According to DFT-PBEsol, Ge8SSe6Te (space group P1) has a lattice constant a of 3.936 Å, a b of 7.007 Å and a unit-cell parameter c of 13.58 Å.
According to DFT-r2SCAN, Pd₁₂Au₃Sb (space group P4/mmm, No. 123) has a lattice constant a of 4.004 Å and a unit-cell parameter c of 15.66 Å.
According to DFT-r2SCAN, Bi substituting for Au in Au3Cu (space group Pm-3m) (1 in 24) has a lattice constant a of 4.041 Å, an average distance from the impurity site to the 12 nearest atoms of 2.947 Å and a ΔV_atom/V_atom of 2.146 %.
At the DFT-r2SCAN level, Ti₂NbSn (space group P4/mmm, No. 123) shows a lattice constant a of 4.434 Å and a unit-cell parameter c of 3.632 Å.
At the DFT-r2SCAN level, In₂SnGeTe₄ (space group P2/m, No. 10) shows a lattice constant a of 7.559 Å, a b of 4.398 Å, a unit-cell parameter c of 7.596 Å and a lattice parameter β (conventional cell) of 109.0 degrees.
At the DFT-r2SCAN level, Sc₃Pd₁₂Al (space group P4/mmm, No. 123) shows a lattice constant a of 3.962 Å and a unit-cell parameter c of 15.69 Å.
At the DFT-r2SCAN level, Se replacing S (SeS) (site 2 of 3) in Y₆SiS₅ (space group C2/m, No. 12) (20% Se substitution) shows a lattice constant a of 6.907 Å, a b of 11.96 Å, a unit-cell parameter c of 6.884 Å, an average distance from the impurity site to the 6 nearest atoms of 2.886 Å and a ΔV_atom/V_atom of 2.073 %.
At the DFT-r2SCAN level, In substituting for Hg (site 2 of 2) in MgCdHgS3 (space group Cm) (1 in 4) shows a lattice constant a of 21.43 Å, a b of 4.170 Å, a unit-cell parameter c of 6.721 Å, an average distance from the impurity site to the 4 nearest atoms of 2.538 Å and a ΔV_atom/V_atom of 1.413 %.
At the DFT-r2SCAN level, Ba₅Bi₂P (space group P1̄, No. 2) shows a lattice constant a of 8.128 Å, a b of 9.285 Å and a unit-cell parameter c of 10.35 Å.
According to DFT-r2SCAN, In₄Ga₁₁GeP₄As₁₂ (space group Imm2, No. 44) has a lattice constant a of 8.118 Å, a b of 16.26 Å and a unit-cell parameter c of 11.51 Å.
At the DFT-PBEsol level, Fr2CrSe2 (space group Ibam) shows a lattice constant a of 7.452 Å, a b of 14.57 Å and a unit-cell parameter c of 6.699 Å.
According to DFT-r2SCAN, In replacing Zn (InZn) in Cd₃ZnSe₄ (space group P4̄3m, No. 215) (1/4 substitution) has a lattice constant a of 6.075 Å, an average distance from the impurity site to the 4 nearest atoms of 2.667 Å and a ΔV_atom/V_atom of 2.646 %.
According to DFT-r2SCAN, orthorhombic barium disilicide has a lattice constant a of 9.015 Å, a b of 6.762 Å and a unit-cell parameter c of 11.61 Å. In the lab, it shows a = 8.92, b = 6.75, c = 11.57 Å (diffraction, on the paper's own axes).
According to HSE06+D3, WMoSe₂Te₂ (space group Cm, No. 8) has a lattice constant a of 14.04 Å, a b of 3.375 Å, a unit-cell parameter c of 5.850 Å, a density ρ of 8.413 g cm⁻³, an average nearest-neighbor distance of 2.572 Å and a lattice parameter β (conventional cell) of 99.37 degrees.
At the DFT-r2SCAN level, Be replacing Sn (BeSn) in LN-type zinc metastannate (1/8 substitution) shows a lattice constant a of 5.208 Å, a unit-cell parameter c of 14.19 Å, an average distance from the impurity site to the 6 nearest atoms of 2.258 Å and a ΔV_atom/V_atom of -1.186 %.
According to DFT-r2SCAN, Zn replacing Pt (ZnPt) (site 2 of 2) in FePt₃ (space group P4/mmm, No. 123) (1/24 substitution) has a lattice constant a of 3.909 Å, a unit-cell parameter c of 3.821 Å, an average distance from the impurity site to the 12 nearest atoms of 2.727 Å and a ΔV_atom/V_atom of -0.343 %.
According to DFT-r2SCAN, Sn replacing As (SnAs) (site 3 of 5) in InAl₂B₂As₅ (space group R3m, No. 160) (1/15 substitution) has a lattice constant a of 3.821 Å, a unit-cell parameter c of 48.75 Å, an average nearest-neighbor distance at the doped site of 2.220 Å and a ΔV_atom/V_atom of 1.496 %.
According to DFT-r2SCAN, La₃Rh₄Ga₂ (space group C2/m, No. 12) has a lattice constant a of 10.44 Å, a b of 4.235 Å, a unit-cell parameter c of 8.663 Å, a density ρ of 8.454 g cm⁻³, an average nearest-neighbor distance of 2.673 Å and a lattice parameter β (conventional cell) of 97.18 degrees.
At the DFT-r2SCAN level, La replacing vanadium (La_V) in L12 VRh₃ (1/8 substitution) shows a lattice constant a of 3.816 Å, an average distance from the impurity site to the 12 nearest atoms of 2.837 Å and a ΔV_atom/V_atom of 3.435 %.
At the DFT-r2SCAN level, RuCu₅ (space group C2/m, No. 12) shows a lattice constant a of 8.557 Å, a b of 2.501 Å, a unit-cell parameter c of 7.390 Å, a density ρ of 9.742 g cm⁻³, an average nearest-neighbor distance of 2.501 Å and a lattice parameter β (conventional cell) of 115.5 degrees.
According to DFT-PBEsol, Sr₂Pt₃Zn₄In (space group C222, No. 21) has a lattice constant a of 5.875 Å, a b of 5.911 Å and a unit-cell parameter c of 11.40 Å.
At the DFT-r2SCAN level, SrH2PbO2Br2 (space group Cm) shows a lattice constant a of 11.57 Å, a b of 4.080 Å, a unit-cell parameter c of 7.510 Å, a density ρ of 5.187 g cm⁻³, an average nearest-neighbor distance of 1.799 Å and a lattice parameter β (conventional cell) of 118.0 degrees.
At the DFT-r2SCAN level, O replacing N (ON) (site 1 of 2) in Y₅ZrN₆ (space group C2/m, No. 12) (1/18 substitution) shows a lattice constant a of 5.917 Å, a b of 10.23 Å, a unit-cell parameter c of 5.911 Å, an average distance from the impurity site to the 6 nearest atoms of 2.453 Å and a ΔV_atom/V_atom of -0.255 %.
At the DFT-r2SCAN level, Mg substituting for Al (site 2 of 3) in GaAl3N4 (space group P21) (1 in 12) shows a lattice constant a of 5.445 Å, a b of 5.048 Å, a unit-cell parameter c of 6.288 Å, an average distance from the impurity site to the 4 nearest atoms of 2.044 Å and a ΔV_atom/V_atom of 1.466 %.
According to DFT-r2SCAN, Ni₂ZnAl₂ (space group P3̄m1, No. 164) has a lattice constant a of 4.000 Å, a unit-cell parameter c of 4.876 Å, a density ρ of 5.818 g cm⁻³, an average nearest-neighbor distance of 2.429 Å and a separation of the closest pair of atoms of 2.424 Å.
According to DFT-HSE06, As replacing Se (AsSe) (3-fold site) in Sr₂GeSe₄ (space group Ama2, No. 40) (1/16 substitution) has a lattice constant a of 10.37 Å, a b of 10.67 Å, a unit-cell parameter c of 7.486 Å, an average nearest-neighbor distance at the doped site of 2.405 Å and a ΔV_atom/V_atom of -0.056 %.
At the DFT-r2SCAN level, Zn₂In₂O₅ (space group R3m, No. 160) shows a lattice constant a of 6.865 Å and a unit-cell parameter c of 34.10 Å.
At the DFT-PBEsol level, ZrIn₇S₈ (space group Cm, No. 8) (two solute atoms far from each other) shows a lattice constant a of 7.992 Å, a b of 15.61 Å, a unit-cell parameter c of 11.53 Å and a closest separation of the Zr atom pair of 5.609 Å.
At the DFT-r2SCAN level, As replacing Bi (AsBi) in La₃Cu₃Bi₄ (space group I4̄3d, No. 220) (1/16 substitution) shows a lattice constant a of 10.05 Å, an average distance from the impurity site to the 3 nearest atoms of 2.614 Å and a ΔV_atom/V_atom of -1.059 %.
According to DFT-r2SCAN, S substituting for P (next to 4 In) in In4GaP4As (space group I-4m2) (1 in 12) has a lattice constant a of 4.153 Å, a unit-cell parameter c of 29.44 Å, an average distance from the impurity site to the 4 nearest atoms of 2.634 Å and a ΔV_atom/V_atom of 1.116 %.
According to DFT-PBEsol, silver arsenate (Ag₃AsO₄) (space group P1̄, No. 2) has a lattice constant a of 4.967 Å, a b of 5.576 Å and a unit-cell parameter c of 9.583 Å.
At the DFT-r2SCAN level, HgGeF6 (space group R-3) shows a lattice constant a of 5.108 Å and a unit-cell parameter c of 14.23 Å.